MACE-MPA-0+D3(BJ) (machine-learned potential) run on cuprite dicopper oxide, +3% uniaxial deformation along [111], cell otherwise fixed (remark: without LO-TO splitting) finished: highest-frequency Γ mode without LO–TO splitting = 600 cm^-1; vs experiment: unstrained Cu2O (cuprite, Pn-3m): highest zone-centre phonon 605 cm⁻¹ (single crystal, infrared reflectance with Kramers-Kronig transformation)
PBEsol run on cubic lead titanium oxide (remark: without LO-TO splitting) finished: highest-frequency Γ mode without LO–TO splitting = 487 cm^-1; vs experiment: PbTiO3 (tetragonal perovskite, P4mm): highest zone-centre phonon 626.8 cm⁻¹ (ceramic, 300 K, unpolarised Raman)
PET-OMat-S (machine-learned potential) run on NiTa2O6 (nickel tantalate) [P-1, triclinic] (remark: without LO-TO splitting) finished: highest-frequency Γ mode without LO–TO splitting = 940 cm^-1
PET-OMat-S (machine-learned potential) run on Rb2PdTe2 [Immm, orthorhombic], +3% biaxial (001) strain at constant perpendicular cell length (remark: without LO-TO splitting) finished: highest-frequency Γ mode without LO–TO splitting = 175 cm^-1